Measurements on AgBr (Fm-3m) find a volume of 24.04 Å³/atom (diffraction). According to DFT-r2SCAN, AgBr (F-43m) has a mean atomic volume of 30.5 Å^3/atom. According to DFT-r2SCAN, Co2Sn2Ge (P-3m1) has a mean atomic volume of 17.5 Å^3/atom.